Calculated properties

Q: What does DFT-PBEsol give for K4SnO4 [P-1] (-0.5% biaxial strain in the (001) plane)?
A: The lattice constant a is 6.455 Å, the lattice constant b is 6.457 Å, the lattice constant c is 9.800 Å, the density is 3.155 g/cm³, the mean distance to the nearest neighbour is 2.281 Å and the shortest distance from Sn to its first shell of neighbours is 1.970 Å.
As measured, unstrained K4SnO4 (P-1) has a density of 3.12 g/cm³.

Q: What does DFT-PBE give for monoclinic Sc3InN4 [C2/m, no. 12] (+1.5% uniaxial strain along [001])?
A: The lattice constant a is 14.09 Å, the lattice constant b is 3.229 Å, the lattice constant c is 10.81 Å, the density is 5.297 g/cm³, the mean distance to the nearest neighbour is 2.246 Å and the shortest distance from N to its first shell of neighbours is 2.200 Å.

Q: What does DFT-r2SCAN give for monoclinic CoNiAl2 [P21, no. 4] (-2% uniaxial strain along [100])?
A: The lattice constant a is 4.474 Å, the lattice constant b is 4.586 Å, the lattice constant c is 4.596 Å, the density is 6.044 g/cm³, the mean distance to the nearest neighbour is 2.368 Å and the shortest distance from Al to its first shell of neighbours is 2.352 Å.

Q: What does DFT-r2SCAN give for high-temperature clinoenstatite (magnesium metasilicate) [C2/c, no. 15]?
A: The lattice constant a is 10.06 Å, the lattice constant b is 8.700 Å, the lattice constant c is 5.304 Å, the density is 3.110 g/cm³, the mean distance to the nearest neighbour is 1.695 Å and the β of the conventional cell is 112.5 °.
In experiments on MgSiO3 (high clinoenstatite (triclinic)), the density is 3.075 g/cm³ (298 K).

Q: What does DFT-PBEsol give for rhombohedral BiTe3 [R3m, no. 160]?
A: The lattice constant a is 4.183 Å, the lattice constant c is 24.93 Å, the density is 7.804 g/cm³ and the mean distance to the nearest neighbour is 3.157 Å.

Q: What does DFT (LDA) give for monoclinic HfTaNb2N4 [P2/m, no. 10]?
A: The lattice constant a is 5.359 Å, the lattice constant b is 3.107 Å, the lattice constant c is 5.361 Å, the density is 11.87 g/cm³, the mean distance to the nearest neighbour is 2.177 Å and the β of the conventional cell is 109.6 °.

Q: What does DFT-PBEsol give for Hf2Sn2SeS7 [P1] (+0.5% biaxial strain in the (001) plane)?
A: The lattice constant a is 5.962 Å, the lattice constant b is 6.399 Å, the lattice constant c is 6.401 Å, the density is 6.110 g/cm³, the mean distance to the nearest neighbour is 2.549 Å and the shortest distance from S to its first shell of neighbours is 2.505 Å.

Q: What does DFT-PBE give for In3AlAs4 [P1] (Cm order with 42% unlike pairs)?
A: The lattice constant a is 4.288 Å, the lattice constant b is 7.434 Å, the lattice constant c is 7.441 Å, the density is 4.982 g/cm³ and the mean distance to the nearest neighbour is 2.578 Å.

Q: What does DFT-PBE give for cubic perovskite PTO?
A: The lattice constant a is 3.967 Å, the density is 8.060 g/cm³, the mean distance to the nearest neighbour is 2.148 Å, the shortest distance from O to its first shell of neighbours is 1.984 Å and the longest distance from O to its first shell of neighbours is 1.984 Å.
As measured, it has a = 3.96 Å (cubic perovskite). As measured, PbTiO3 (P4mm) has a density of 7.78 g/cm³ (ceramic).

Q: What does DFT-PBE give for WC-type niobium nitride [P-6m2, no. 187] (at 5 GPa)?
A: The lattice constant a is 2.944 Å, the lattice constant c is 2.868 Å, the density is 8.249 g/cm³, the mean distance to the nearest neighbour is 2.224 Å, the shortest distance from N to its first shell of neighbours is 2.224 Å and the longest distance from N to its first shell of neighbours is 2.224 Å.
Measurements on NbN (P-6m2) at ambient pressure find a = 2.94, c = 2.79 Å (diffraction). Measurements on NbN (phase not stated) at ambient pressure find a density of 8 g/cm³.

Q: What does PBE+U give for YCr3Co4O12 [Im-3]?
A: The lattice constant a is 7.240 Å.

Q: What does DFT-r2SCAN give for monoclinic HfTaC2 [Cm, no. 8] (-3% biaxial strain in the (001) plane)?
A: The lattice constant a is 9.863 Å, the lattice constant b is 4.396 Å, the lattice constant c is 6.516 Å, the density is 14.22 g/cm³, the mean distance to the nearest neighbour is 2.198 Å and the shortest distance from Hf to its first shell of neighbours is 2.198 Å.
When unstrained Ta0.5Hf0.5C (alloy, rock salt, Fm-3m) is measured, the density is 13.6 g/cm³ (X-ray diffraction).